Formula & Symmetry & Case & Theory & Remark & Result & experiment \\
\hline
Ba₂OTe & R3̄m & +0.75% equibiaxial strain in (112̄0) & DFT (LDA) & - & theoretical smallest direct gap 1.376 eV & unstrained Ba2OTe (P4/nmm): band gap 2.93 eV (single crystal, optical absorption edge) \\
ordered MoSe₀.₅S₁.₅ & - & 2D sheet, biaxial in-plane strain ε = -0.8% & DFT (LDA) & - & lowest optical phonon at the zone centre (negative if imaginary) 143.1 cm⁻¹ & - \\
AuC₂KN₂ & R3̄ & - & PBE0@PBE & - & theoretical band gap 4.59 eV & - \\
AlMo₆Pt & Pm3̄ & uniaxial [001] strain of -2% & SevenNet-0 (machine-learned potential) & - & volume 15.5 Å³/atom & - \\
ordered W₀.₁₂₅Mo₀.₈₇₅N & P2/m & - & SevenNet-0 (machine-learned potential) & - & energy of formation -0.45 eV/atom & - \\
Te₄WZr & P2/m & - & r2SCAN+rVV10 & - & density of states within about 0.2 eV of the Fermi level 0.593 states/eV per atom & - \\
ordered MoS₀.₇₅Se₁.₂₅ & P3m1 & - & HSE06@PBE & - & theoretical band gap 1.07 eV & - \\
NiSbTb₄ & P4/mcc & - & DFT-PBE & - & lattice constant a 7.168 Å; lattice constant c 6.289 Å & - \\
Al₂BGaN₄ & P3m1 & - & DFT (LDA) & doubtful: it includes the strain energy of another functional's geometry & energy of formation -1.23 eV/atom & - \\
Ga6Te2Se3S & Cm & - & PET-OMAD-S+D3(BJ) (machine-learned potential) & - & lowest optical phonon at the zone centre (negative if imaginary) 48.23 cm⁻¹ & - \\
CdCl₂ & R3̄m & - & PBE+D3(BJ) & - & lattice constant a 3.856 Å; lattice constant c 17.57 Å; density 4.034 g/cm³; mean distance to the nearest neighbour 2.652 Å; shortest distance from Cd to its first shell of neighbours 2.652 Å; longest distance from Cd to its first shell of neighbours 2.652 Å & a = 3.844, c = 17.489 Å (C19), density 4.047 g/cm³ (C19) \\
BiGa₂LuO₆ & P4/mmm & fixed LuBiAl₂O₆ cell & DFT-PBEsol & doubtful: a control may not isolate what it is meant to, or may not be quite as described & theoretical band gap 2.28 eV & - \\
Be3TlNiF9 & P-6c2 & - & PBE+U & - & volume 13.7 Å³/atom & - \\
Cs2LiBiBr6 & Fm-3m & +1% uniaxial strain along [111] & PBE+D3 & - & theoretical smallest direct gap 3.055 eV & - \\
La2CdGa & Amm2 & - & RPBE & - & theoretical band gap 0.00 eV & - \\
CNbV & P3m1 & - & MACE-MPA-0 (machine-learned potential) & - & lowest optical phonon at the zone centre (negative if imaginary) 166.4 cm⁻¹ & - \\
HfNbO₈Ti₂ & Cmmm & - & HSE03 & - & theoretical band gap 0.00 eV & - \\
ordered Sc₀.₂₅Ga₀.₂₅Al₀.₅N & Cm & 10 GPa & DFT-PBEsol & - & volume 11.1 Å³/atom & - \\
wurtzite ClCu & - & - & DFT-PBEsol & - & bulk modulus 62 GPa & ClCu (zincblende, F-43m): bulk modulus 39.33 GPa (single crystal, adiabatic, ultrasonic pulse) \\
In5GaSe6 & - & sheet & DFT-PBEsol & - & mean electron mass 0.17 m_e & - \\
Al₂LuO₆Y & P4/mmm & 6 GPa & AM05 & - & mean electron mass 0.44 m_e & - \\
gamma-N₄Si₃ & - & 15 GPa & DFT-PBEsol & - & enthalpy relative to the P63/m structure -117.2 meV/atom & - \\
AlCuNi & Cm & uniaxial [001] strain of +1.2% & DFT-PBE & - & longest distance from Ni to its first shell of neighbours 2.745 Å; mean transverse strain -0.459 % & - \\
Co₁₁Ge₅Mn₄ & R3̄m & - & DFT-PBE & - & net moment 1.20 μB/atom & - \\